1. tetragonal ErRu2Sn (space group I4/mmm, tetragonal): HSE12s net magnetization 0.79 μB per atom
2. tetragonal Ni3RhAg2Cu6 (space group I4mm, tetragonal): HSE (remark: doubtful: it includes the strain energy of another functional's geometry) E_f 0.07 eV/atom
3. L21 MnCo2Si, Ge at the Co position (Ge_Co), 1 in 16: r²SCAN substitution energy E_sub 2.45 eV
4. orthorhombic MoPt2Si3 (space group Pmc2_1, orthorhombic): WC mean density of states in a window of roughly ±0.4 eV centred on E_F 0.215 states/eV per atom
5. orthorhombic Sc7Co2Se2 (space group Imm2, orthorhombic): LDA mean density of states in a window of roughly ±0.4 eV centred on E_F 0.901 states/eV per atom
6. rhombohedral NbMo3 (space group R-3m, rhombohedral): PET-MAD-S 1.6 (machine-learned potential) Voigt–Reuss–Hill shear modulus 83.35 GPa, VRH Young's modulus 214.9 GPa, elastic stiffness coefficient c11 275.6 GPa, elastic stiffness coefficient c12 107.7 GPa, elastic stiffness coefficient c13 124.0 GPa, elastic stiffness coefficient c33 264.2 GPa
7. wurtzite-stannite Ag2ZnGeS4, Hg at the Zn position (Hg_Zn), 1 in 4: PET-OMat-S (machine-learned potential) substitution energy E_sub 1.31 eV
8. orthorhombic Sr2AuAg3Al4 (space group C222, orthorhombic), Si at the Al position (Si_Al) (site 2 of 3), 1 in 12: r²SCAN cell length a 6.305 Å, unit-cell edge length b 6.298 Å, length of lattice vector c 10.93 Å, average distance from the dopant site to its 4 nearest neighbors 2.631 Å, ΔV/V (per-atom volumes) -0.578 %
9. monoclinic Sr3In11 (space group C2/m, monoclinic), La at the Sr position (La_Sr) (12-fold site), 1 in 6: rMS-RPBEl mean density of states in a window of roughly ±0.4 eV centred on E_F 0.368 states/eV per atom
10. orthorhombic Nb3WMo2(001) surface (space group Imma, orthorhombic), 6.8 Å film: r²SCAN+SOC (remark: doubtful: it includes the strain energy of another functional's geometry) specific surface energy 2.94 J/m^2
11. triclinic Sn2Si5Ge7 (space group P1, triclinic), neutral Si-on-Sn antisite defect (Si_Sn) (site 1 of 2), 28-atom cell: r²SCAN avg. 1NN radial relaxation around the defect (+ outward, − inward) -0.170 Å, maximum displacement of a host atom from its unrelaxed position 0.175 Å
12. cubic Cs4Cl3Br (space group Pm-3m, cubic), neutral vacant Cs site (Va_Cs) (next to 2 Br and 4 Cl), 32-atom cell: GGA-PBEsol (remark: doubtful) net spin magnetisation per cell 0.998 μB
13. tetragonal ScCoFeGe2 (space group I-4m2, tetragonal): r²SCAN lowest optical-branch frequency at the BZ center (negative for an imaginary mode) 133.9 cm⁻¹
14. tetragonal Rb2NaMnF6 (space group I4/mmm, tetragonal): HSE net magnetization 0.40 μB per atom
15. monoclinic Pd5Au7 (space group C2/m, monoclinic): r²SCAN+SOC mean density of states in a window of roughly ±0.4 eV centred on E_F 0.584 states/eV per atom
16. Rh8Pt (space group I4/mmm), (110) surface, 11.4 Å film: r²SCAN+SOC WF 5.13 eV
17. tetragonal V5W3Pd4 (space group I4mm, tetragonal): HSE calculated band gap 0.00 eV
18. tetragonal AgCuZnSnTe4 (space group I-4, tetragonal), Bi at the Sn position (Bi_Sn), 1 in 4: LDA calculated electronic gap between occupied and empty levels 0.000 eV
19. hexagonal Sc2PAs (space group P6_3/mmc, hexagonal), neutral vacant P site (Va_P), 32-atom cell: r²SCAN avg. 1NN radial relaxation around the defect (+ outward, − inward) 0.054 Å, maximum displacement of a host atom from its unrelaxed position 0.054 Å
20. orthorhombic Sn2Ge8Se5STe4 (space group Amm2, orthorhombic): GGA-PBEsol E_f -0.20 eV/atom
21. hexagonal Ga3Bi(10-10) surface (space group P6_3/mmc, hexagonal), 11.4 Å film: r²SCAN (remark: doubtful: it includes the strain energy of another functional's geometry) specific surface energy 0.23 J/m^2
22. tetragonal Pt2Pd3 (space group I4/mmm, tetragonal), Li at the Pd position (Li_Pd) (next to 8 Pd and 4 Pt), 1 in 15: HSE substitution energy E_sub -1.53 eV
23. In2Ga2AlSb5 (space group I-4m2), (100) surface, 4.4 Å film: r²SCAN+D3(BJ) (remark: doubtful: it includes the strain energy of another functional's geometry) specific surface energy 0.53 J/m^2
24. suredaite (PbSnS3): GGA-PBEsol average volume per atom 23.0 Å3/atom
25. orthorhombic Pb3SrO4 (space group Cmmm, orthorhombic): r²SCAN Voigt–Reuss–Hill shear modulus 44.57 GPa, VRH Young's modulus 116.1 GPa, ν (Hill average) 0.302, isotropic aggregate V_P 4.155 km/s, isotropic aggregate V_S 2.211 km/s, θ_D^el 282.7 K
26. tetragonal YScSe2 (space group P4/mmm, tetragonal), neutral Sc-on-Se antisite defect (Sc_Se) (next to 4 Sc and 2 Y), 32-atom cell, from the pure elements: HSE (remark: doubtful: it includes the strain energy of another functional's geometry) E_form 4.93 eV
27. monoclinic In3Ga2P2As3 (space group Cm, monoclinic): HSE cell length a 13.72 Å, unit-cell edge length b 4.127 Å, length of lattice vector c 10.14 Å, mass density 5.113 g/cm3, average nearest-neighbour interatomic distance 2.482 Å, lattice parameter β (conventional cell) 119.3 deg
28. GdFeO3-type YVO3(100) surface, 5.6 Å film: r²SCAN calculated band gap 0.68 eV [expt.: YVO3 (Pnma): optical gap 1.6 eV (at a low temperature, by spectroscopic ellipsometry, on a single crystal)]
29. cubic LaRh3In4 (space group Im-3m, cubic): GGA-PBEsol calculated band gap 0.00 eV
30. orthorhombic TiMoAl4(110) surface (space group Imma, orthorhombic), 8.2 Å film: HSE calculated band gap 0.00 eV
31. rhombohedral SrNiAl2 (space group R-3m, rhombohedral), Pb at the Al position (Pb_Al), 1 in 16: r²SCAN+SOC (remark: doubtful: it includes the strain energy of another functional's geometry) substitution energy E_sub 0.22 eV
32. L12 Fe3Ga: HSE12 mean density of states in a window of roughly ±0.4 eV centred on E_F 0.369 states/eV per atom, electron spin polarization in an energy window around E_F -41.28 %, largest on-site spin moment 2.890 μB [expt.: Fe3Ga (Fm-3m): ordered moment 1.7 μB (for Fe)]